barium lutetium oxide (BaLu2O4) in Cmcm by PBE0 → volume per atom 15 A^3/atom
CuAlTeSe in Cc by r2SCAN → volume per atom 24 A^3/atom
AgCuHgSnTe4 in I-4 by HSE06 → volume per atom 32 A^3/atom
La3MgN in Pm-3m by r2SCAN → volume per atom 28 A^3/atom
Hf2SbO2 in I4/mmm by r2SCAN → volume per atom 15 A^3/atom
lautite (CuAsS) by r2SCAN → volume per atom 19 A^3/atom [observed: volume 19.35 Å³/atom (298 K, diffraction)]
SiTeS in Pbam by HSE06 → volume per atom 38 A^3/atom
Hg3WO6 in P-1 by r²SCAN+rVV10 → volume per atom 15 A^3/atom
potassium zinc antimonide (KZnSb) in P-6m2 by r2SCAN → volume per atom 32 A^3/atom [observed: KZnSb (P63/mmc): volume 31.24 Å³/atom (diffraction)]
inverse perovskite Ti3InC by r2SCAN → volume per atom 15 A^3/atom
2H-WTe2 in P63/mmc by vdW-DF-cx → volume per atom 25 A^3/atom
Dy12Ge5S28 in P1 by HSE06 → volume per atom 21 A^3/atom
Bi2MgSe4 in R-3m by r²SCAN+rVV10 → volume per atom 27 A^3/atom
GaSiO3 in I41/a by r2SCAN → volume per atom 15 A^3/atom
wurtzite mercury selenide by r²SCAN+rVV10 → volume per atom 29 A^3/atom [observed: HgSe (F-43m): volume 27.98 Å³/atom (diffraction)]
Pt2RhGe in I4/mcm by r2SCAN → volume per atom 15 A^3/atom